Computed values

Calculations on KRbCr₂O₃ (space group #166) with DFT-PBEsol yield a density of states N(E) averaged over approximately EF ± 0.2 eV of 0.769 states/eV per atom, a spin polarisation near the Fermi level of 55.70 % and a maximum site-projected spin moment of 2.996 μ_B.

With PET-OMat-S (machine-learned potential), we obtain for InGaAlAs₃ (space group #156) a single-crystal elastic constant C44 of 27.50 GPa, a ν (Hill average) of 0.265, an empirically estimated Vickers hardness of 4.806 GPa, a polycrystalline longitudinal elastic wave velocity vl of 4.596 km s⁻¹, a vt (polycrystal) of 2.598 km s⁻¹ and a θD from elastic constants of 291.8 K.

Calculations on Pb₃Co₂Ge₄O₁₄ (space group #1) with PBE+U yield an E_form of -1.8 eV atom⁻¹.

With DFT-PBEsol, we obtain for MgCdNF (space group P3m1) (at 1.5 GPa) a lowest optical-branch frequency at the BZ center (negative for an imaginary mode) of 65.12 cm^-1.

With DFT (LDA), we obtain for Ga₂AlSb₃ (space group #156) a density ρ of 5.272 g/cm3, a ⟨dNN⟩ of 2.624 Å, an a-axis lattice constant of 4.275 Å, a cell parameter along the c axis of 21.16 Å and a mean Sb-site bond distance (CN = 4) of 2.627 Å.

With DFT-PBEsol, we obtain for a two-dimensional structure of Fe₂PCl (remark: doubtful) a magnetic moment per atom of 1.1 μ_B/atom.

With DFT-PBE, we obtain for BaSnHf₂O₆ (space group #123) a density ρ of 8.056 g/cm3, a ⟨dNN⟩ of 2.256 Å, an a-axis lattice constant of 4.182 Å, a cell parameter along the c axis of 8.358 Å and a mean Sn-site bond distance (CN = 12) of 2.947 Å.

With PBE+D3(BJ), we obtain for CrO₃ (space group #40) ((001) plane strained biaxially by -3.6%) an a-axis lattice constant of 5.542 Å, a cell length b of 8.174 Å, a cell parameter along the c axis of 4.918 Å, a density ρ of 2.982 g/cm3, a ⟨dNN⟩ of 1.624 Å and a minimum first-shell coordination distance d_min of O of 1.581 Å. Experimentally, CrO3 (Ama2) has a = 5.743, b = 8.557, c = 4.789 Å (diffraction, on the paper's own axes). Experimentally, unstrained CrO3 (orthorhombic, Ama2) has a density of 2.81 g/cm³.